We ran PET-OMat-S (machine-learned potential) on calcite LuBO3 and found that its volume per atom is 11.3 A^3/atom. Experiment gives it a volume of 11.31 Å³/atom (diffraction). We ran GFN1-xTB (tight binding) on zincblende Sn0.5Ge0.5 (biaxial ε∥ = -1.5%, (001) plane) and found that its volume per atom is 28.0 A^3/atom. We ran PET-OMAD-S (machine-learned potential) on Zn4S3O (P-43m) and found that its volume per atom is 17.1 A^3/atom. When ZnCu2Ge (Fm-3m, No. 225) is calculated with DFT-LDA, the volume per atom is 12.8 A^3/atom. When zincblende GaAs is calculated with DFT-LDA, the volume per atom is 22.1 A^3/atom. In the lab, GaAs (F-43m) shows a volume of 22.59 Å³/atom (diffraction). When antifluorite Li2Se (Fm-3m) is calculated with PW91, the volume per atom is 18.7 A^3/atom. In the lab, it shows a volume of 18.05 Å³/atom (diffraction). We ran GGA-PBE on HfNiGe (F-43m) and found that its volume per atom is 16.8 A^3/atom. We ran GGA-PBEsol on Be (P6_3/mmc, No. 194) (at p = 10 GPa) and found that its volume per atom is 7.3 A^3/atom. When Be (P63/mmc) at ambient pressure is measured, the volume is 8.11 Å³/atom (diffraction). When MoH2 (Fm-3m, No. 225) is calculated with r²SCAN, the volume per atom is 7.1 A^3/atom. When zinc-blende CdS (F-43m) (+0.75% biaxial strain in the (110) plane) is calculated with GGA-PBEsol, the volume per atom is 24.9 A^3/atom. As measured, unstrained CdS (F-43m) has a volume of 24.81 Å³/atom (diffraction). When WRuSi (F-43m) is calculated with GGA-PBEsol, the volume per atom is 16.0 A^3/atom. When rutile-type RuO2 is calculated with PET-OMAD-S (machine-learned potential), the volume per atom is 10.3 A^3/atom. As measured, it has a volume of 10.45 Å³/atom (diffraction).